1. cubic Laves phase YCo₂ [#227], biaxially strained by +1.6% in the (111) plane: PBEsol+DMFT calculated band gap 0.00 eV; vs measured: unstrained YCo2 (Fd-3m): band gap = 0 eV (a metal, no gap)
2. C₇H₅Cl₂NO₂ [#2], at the lattice parameters of C₇H₅Br₂NO₂: DFT-r2SCAN (remark: doubtful) mean electron effective mass 5.99 m_e
3. InGa3P3Sb [P3m1]: BEEF-vdW bulk modulus 58 GPa
4. Mo₄AlGeC₂ [#187], biaxially strained by +2.4% in the (10-10) plane: PET-OMat-S (machine-learned potential) energy relative to the unstrained cell 13.98 meV/atom, mean in-plane stress, positive in tension 6.837 GPa
5. In₄Pb [#164]: DFT-r2SCAN volume 27.5 Å³/atom
6. Pb₂RuTaO₆ [#123], biaxially strained by +1% in the (110) plane: DFT-PBEsol net magnetic moment 0.10 μB/atom
7. chalcopyrite lithium gallium selenide: MS2 calculated smallest direct gap 2.679 eV; vs measured: band gap = 3.4 eV (powder, optical band gap)
8. RbCrVCl₆ [#163], ε_biax = +1.5% in the (0001) plane, all other strains zero: DFT-PBEsol net magnetic moment 0.67 μB/atom